Calculated properties

BLYP run on Ag₂NiSiTe₄ (#121) finished: theoretical band gap = 0.00 eV
mBEEF run on In₆N₄PAs (#156), biaxial ε_∥ = +1%, (0001) plane finished: theoretical band gap = 0.00 eV
DFT (PBEsol) run on PbCl₂F (#139) finished: theoretical band gap = 0.43 eV
hybrid DFT (HSE06) run on Ag₃CuSe₂ (#155) finished: theoretical band gap = 0.56 eV
DD-r2SCANH run on Y₃GaO₆ (#36) finished: theoretical band gap = 6.48 eV; vs measured: band gap = 5.49 eV (powder, UV-visible absorption)
AM05 run on MoPt3Co2 (P-6m2) finished: theoretical band gap = 0.00 eV
r2SCAN0 run on C₁₂H₆N₂O₂S₂ (#14), at 4 gigapascals finished: theoretical band gap = 2.23 eV
hybrid DFT (HSE06) run on CdPb₄SSe₄ (#87) finished: theoretical band gap = 1.30 eV
DFT (PBEsol) run on MnCo2Mg3 (P4/mmm), on the lattice of MnCo2Tl3 finished: theoretical band gap = 0.00 eV
hybrid DFT (HSE06) run on Th3P4-type La₃Te₄, uniaxial strain ε = +2% along [110] finished: theoretical band gap = 0.00 eV
hybrid DFT (HSE06) run on GaAl₃N₂P₂ (#156), biaxial ε_∥ = +1.5%, (11-20) plane finished: theoretical band gap = 0.00 eV
DFT (r2SCAN) run on Pd₅AuIn₄ (#123), biaxial ε_∥ = +3%, (100) plane finished: theoretical band gap = 0.00 eV
GAM run on Zr₂CoNi (#38) finished: theoretical band gap = 0.00 eV
DFT (r2SCAN) run on tetragonal TiRh, uniaxial strain ε = +1.5% along [001] finished: theoretical band gap = 0.00 eV; vs measured: unstrained TiRh (phase not stated): band gap = 0 eV (a metal, no gap)
hybrid DFT (HSE06) run on chalcopyrite MgSiAs₂ finished: theoretical band gap = 1.84 eV; vs measured: band gap = 1.83 eV
HSE12s run on WMoO₆, 2D slab, strained +0.8% along both in-plane axes finished: theoretical band gap = 3.06 eV
r2SCAN+D3(BJ) run on HfSn₂SSe₅ (#156), uniaxial strain ε = +1.5% along [1-100] finished: theoretical band gap = 0.88 eV
GFN1-xTB (tight binding) run on AgCu₂Cl₄ (#111), at 4 gigapascals finished: theoretical band gap = 0.00 eV
hybrid DFT (HSE06) run on Cs₂BaGe₂Te₄ (#12) finished: theoretical band gap = 1.00 eV
mBEEF run on Li₂HgBr₄ (#82) finished: theoretical band gap = 3.10 eV
r2SCAN+rVV10 run on C₆H₆N₂O₂Se (#2) finished: theoretical band gap = 2.65 eV
DFT (r2SCAN) run on YLuSb (#129), same cell size and shape as YScSb finished: theoretical band gap = 0.00 eV
DFT (PBEsol) run on CdHg₃Te₄ (#31), biaxial ε_∥ = -2.25%, (001) plane finished: theoretical band gap = 0.00 eV
DFT (PBEsol) run on HfTiRh₆In₄ (#38), biaxial ε_∥ = +1%, (001) plane finished: theoretical band gap = 0.00 eV
HSE12 run on WCu₂Zn (#123) finished: theoretical band gap = 0.00 eV
r2SCAN50 run on YNaSn2S4 (P2/m) finished: theoretical band gap = 3.32 eV
PBEsol+D3(BJ)+SOC run on AgCu₇ (#187), at 12 gigapascals finished: theoretical band gap = 0.00 eV
AM05 run on BaBiSe₂F (#129), uniaxial strain ε = +1% along [110] finished: theoretical band gap = 0.66 eV
DFT (LDA) run on UCo2Ni2In (C2221) finished: theoretical band gap = 0.00 eV
mBJ run on Pb₃SnS₂Se₂ (#25), uniaxial strain ε = +1.5% along [100] finished: theoretical band gap = 0.54 eV
DFT (r2SCAN) run on WSi2 (Pnma) finished: theoretical band gap = 0.00 eV; vs measured: WSi2 (hexagonal, P6222): band gap = 0.4 eV (film, resistivity vs temperature)
r2SCAN+D3(BJ)+SOC run on CBrN (R3m) finished: theoretical band gap = 5.65 eV